First-principles data

Compound  Space group  Theory  Remark  Result  experimental value
Cu2InGaSe2O2  Fmm2  DFT (PBEsol)  -  theoretical E_g 0.00 eV  -
Ba2InGaO5  Ima2  rMS-RPBEl  -  mean atomic volume 16.2 Å³ per atom  -
ScKS2  R-3m  PET-MAD-S 1.6+D3(BJ) (machine-learned potential)  -  mean atomic volume 22.5 Å³ per atom  volume = 22.76 Å³/atom (292 K, diffraction)
Ta2Li  P21/m  HSE06 hybrid DFT  without LO-TO splitting  highest-frequency Γ mode without LO–TO splitting 387 cm⁻¹  -
monoclinic Nb6C5  C2/m  HSE06 hybrid DFT  without LO-TO splitting  highest-frequency Γ mode without LO–TO splitting 721 cm⁻¹  -
CsScW2O8  P-3m1  SG4  -  mean clamped-ion dielectric constant 2.975; directionally averaged long-wavelength refractive index 1.725; birefringence n_∥ − n_⊥ relative to the optic axis -0.067  -
CsSiTe3  P-1  HISS+SOC  -  lowest Γ-point phonon frequency excluding acoustic modes (imaginary reported as negative) 29.76 cm⁻¹  -
YScPt4Zn6  Immm  WC  -  density of states N(E) averaged over approximately E_F ± 0.4 eV 0.479 states/eV per atom  -